Computed values

orthorhombic magnesium silicon nitride (#33), oxygen replacing nitrogen (O$_{N}$) (site 1 of 2), 1 of 16 replaced by LDA (remark: doubtful: it includes the strain energy of another functional's geometry) → substitution energy 0.8 eV
CrMoCN (P3m1) by PBE (remark: doubtful) → energy of formation -0.2 eV per atom
Al$_2$B$_3$P$_5$ (0 1 0) (#8), d$_{slab}$ = 3.4 Å by PBEsol → electron affinity 4.2 eV
InSb, (100) film, about 8 Å thick, with Bi for the outermost Sb by PBEsol → mean distance to the nearest neighbour 3.063 Å, height between the outermost atoms 6.071 Å, distance from a replaced site to the nearest atom of the rest of the film 3.067 Å
stibioclaudetite (SbAsO$_3$) by PBE+D3(BJ) → volume 16 Å³ per atom [experiment: volume 16.33 Å³/atom (diffraction)]
ordered K$_5$AuAs$_{0.5}$P$_{1.5}$ (#156) by revPBE → energy of formation -0.4 eV per atom
B2 SiRu by r2SCAN → volume 12 Å³ per atom
MgO (Fm-3m) by HSEsol → theoretical band gap 6.1 eV [experiment: band gap 7.7 eV (rock salt)]